Crystal, Space group, Case, experiment, Method, Volume [Å³/atom]
Al3Te4, Fd-3m, -, -, PBEsol, 27.5
PtFe, R-3m, -, PtFe (P4/mmm): volume 13.80 Å³/atom (diffraction), PBEsol, 13.5
ordered Ge₀.₂₅Si₀.₇₅, P3m1, -1.2% biaxial strain in the (0001) plane, -, Tersoff (force field), 20.3
Ca2H2ClBr, P4mm, -3% biaxial strain in the (001) plane, -, PET-MAD-S 1.6+D3(BJ) (machine-learned potential), 17.7
ordered In₀.₅Al₀.₅N, P3m1, -4.5% uniaxial strain along [0001], -, PBEsol, 12.7
ordered Si₀.₀₆₂₅Ge₀.₉₃₇₅, P3m1, -, -, GFN1-xTB (tight binding), 24.2
KLiAu₂S₂, Amm2, +0.8% biaxial strain in the (001) plane, -, PBE, 26.8
CdS, P63mc, -, CdS (F-43m): volume 24.81 Å³/atom (diffraction), Stillinger-Weber (force field), 24.8
La₂YLuO₆, P3m1, -, -, MACE-MPA-0+D3(BJ) (machine-learned potential), 14.5
Hf₂Sn₂SeS₇, P1, -, -, PET-MAD-S 1.6 (machine-learned potential), 20.9
CsCoV₂O₇, P2/c, -, -, PBE+U, 13.6
strontium zirconium oxide, Imma, -, SrZrO3 (Pnma): volume 13.79 Å³/atom (diffraction), PBEsol, 13.8